Q: What does B1WC give for silver gallium ditelluride (space group I-42d)?
A: The computed min. direct gap is 1.236 eV.
In the lab, AgGaTe2 (I-42d) shows a band gap of 1.32 eV (chalcopyrite, direct).

Q: What does vdW-DF-cx give for herzenbergite (stannous sulfide) ((010) biaxial strain, ε = -2.4%) (remark: doubtful: it relaxed to a cell whose proportions differ from the given one's by over 8%)?
A: The computed min. direct gap is 0.612 eV.
In the lab, unstrained SnS (Pnma) shows a smallest direct gap of 1.23 eV (20 K, photoreflectance).

Task: estimate the HSE result for monoclinic zirconium(IV) oxide (space group P21/c).
Answer: computed min. direct gap 5.269 eV
Experimentally, ZrO2 (P21/c) has a smallest direct gap of 5.3 eV (monoclinic, electron energy loss spectroscopy).

Task: estimate the DD-r²SCANH result for dehydroxylated pyrophyllite (Al2Si4O11) (space group P-1) (+1.5% uniaxial deformation along [010]).
Answer: computed min. direct gap 8.791 eV

Task: estimate the HISS+SOC result for Na2Au2SnPbO4 (space group C2) (keeping the Ag2Au2SnPbO4 lattice).
Answer: computed min. direct gap 2.335 eV

Q: What does TPSSh give for antimony(III) bromide (space group P-1) (pressure: 1 GPa)?
A: The computed min. direct gap is 2.655 eV.

Task: estimate the HISS result for Ca2Zn3S4Te (space group R3m).
Answer: computed min. direct gap 1.316 eV

Q: What does TASK give for CdHgSeTe (space group P3m1) (remark: doubtful: the gap is so narrow that the bands may be crossed or inverted)?
A: The computed min. direct gap is 0.131 eV.